When the (001) surface of VO(PO4) (P4/nmm) is calculated with r2SCAN meta-GGA, the surface energy per unit area is 0.07 J/m^2.
When Ra3ThHg4 (P4/mmm, no. 123) is calculated with DFT (PBEsol), the compression modulus is 36 GPa.
When ordered Mg0.75Hg0.25Po (Pmn2_1, no. 31) is calculated with r²SCAN+rVV10, the V/N is 36.8 Å3/atom.
When Ti2O2N (C2/c) is calculated with r²SCAN, from the optical spectrum, the plasma frequency ωp of the free electrons is 2.27 eV.
We ran a learned potential, harmonic, on a structure that the potential relaxed and DFT didn't on trifluorosulfonium tetrafluoroborate (I23, no. 197) and found that its lowest zone-center optical phonon frequency (MLIP, imaginary shown as negative) is 37 cm⁻¹, its ω_max(Γ) (MLIP, no LO-TO splitting) is 1205 cm⁻¹, its MLIP-predicted frequency of the softest cell-doubling mode (negative for an unstable mode) is -6 cm⁻¹ and its highest phonon wavenumber calculated with a machine-learning force field is 1229 cm⁻¹.
When CaHg3Ti4O12 (Im-3, no. 204) is calculated with HSE06 hybrid DFT, the calculated energy gap is 3.08 eV.
We ran r²SCAN+rVV10 on ZrN (P63/mmc) and found that its formation energy per atom is -2.01 eV atom⁻¹. When ZrN (cubic, Fm-3m) is measured, the formation enthalpy is -366 kJ/mol.
We ran r2SCAN meta-GGA on Zn2Be11S12 (C2, no. 5) and found that its V/N is 15.2 Å3/atom.
We ran r2SCAN meta-GGA on anhydrous sodium tetraborate (I4_1cd, no. 110) and found that its V/N is 10.0 Å3/atom. In the lab, Na2B4O7 (P-1) shows a volume of 10.14 Å³/atom (298 K, diffraction).
When NaAl4W3Re4O27 (Pc) is calculated with r2SCAN meta-GGA, the lowest of the three principal plasma energies is 0.00 eV, the intermediate-to-maximum principal plasma frequency ratio is 0.98, the solar absorptivity of a planar surface is 47 %, the T_vis (daylight, 10 nm thick film) is 97 %, the plasmonic FOM (−Re ε/Im ε) at 633 nm is 0.00 and the R at 633 nm is 24 %.
When ThZr5Ge2O16 (P-42m, no. 111) is calculated with r2SCAN meta-GGA, the magnetic moment is 0.00 μ_B/atom.
When BaGeSi (Pnma) (temperature: 300) is calculated with Boltzmann equation in r²SCAN, the isotropic average of the lattice thermal conductivity at 300 K at the r2SCAN level is 1.11 W/(m K), the lattice thermal conductivity along the least conductive direction at 300 K (BTE, r2SCAN) is 1.02 W/(m K), the lattice thermal conductivity anisotropy ratio κ_max/κ_min at 300 K (BTE, r2SCAN) is 1.18, the mean relative phonon linewidth at 300 K (BTE, r2SCAN) is 2.43 % and the r2SCAN BTE coherent share of κ_lat at 300 K is 9.98 %.
We ran r2SCAN meta-GGA on CaAlO(BO3) (Ccc2, no. 37) and found that its compression modulus is 94 GPa.
We ran r²SCAN+rVV10 on Hf3TeS5 (P31m) and found that its formation energy per atom is -1.65 eV atom⁻¹.
When CsIr5S8 (C2/m) (temperature: 600, bands: hse06, carriers: holes, doping: 19) is calculated with AMSET without the carriers' screening of phonons (r²SCAN's bands fitted to HSE06's, with spin-orbit coupling), the AMSET-calculated hole mobility μh at 600 K is 3 cm²/Vs, the hole mobility μh at 600 K along the second-highest-mobility axis (AMSET) is 4 cm²/Vs, the ratio of POP to total scattering rate for holes in the pristine crystal at T = 600 K is 97 %, the 1/τ_POP (holes, pure crystal, 600 K) is 180.1 per ps, the AMSET carrier mobility at a p-type doping level of 10¹⁹ cm⁻³ and T = 600 K is 3 cm²/Vs and the AMSET electrical conductivity at 600 K for a hole concentration of 10¹⁹ cm⁻³ is 5 S/cm.
We ran r2SCAN meta-GGA on NiMoN2 (P63/mmc) and found that its G is 158 GPa and its Young's modulus E is 399 GPa.